Computed values

Compound  Space group  Case  Theory  Remark  Result  experimental value
MoSb2O6  Pc  -  r2SCAN+rVV10  -  mass per unit volume 5.77 g/cc; energy relative to the most stable decomposition products -4 meV atom⁻¹; cohesive energy 4.96 eV per atom  -
CaPdH  P213  -  r²SCAN  -  mass per unit volume 5.37 g/cc; energy relative to the most stable decomposition products 262 meV atom⁻¹; cohesive energy 3.27 eV per atom; density of states at the Fermi level 0.13 per eV per atom  -
mercury peroxide (HgO2)  Pnnm  -  r²SCAN  -  V/N 15 Å³/atom  HgO2 (Pbca): volume 14.62 Å³/atom (diffraction)
PtGaAl  F-43m  -  PBEsol  -  V/N 17 Å³/atom  -
Na2Au2Sn  R-3m  -  PBEsol  -  E_f -0.2 eV per atom  -
CaMg7B2  P3m1  wavelength: 633, thickness: 10  PBEsol, for the best-conducting or the mean polarisation  -  lowest plasmon energy for the most conductive or the average polarisation 7.09 eV  -
Ba2LaSbO6  R-3  -  HSE06  without LO-TO splitting  highest optical phonon frequency at Γ 734 1/cm  -
PdGaSi  F-43m  -  PBEsol with the coupling to phonons  -  Sommerfeld coefficient 3.38 mJ/(mol K²)  -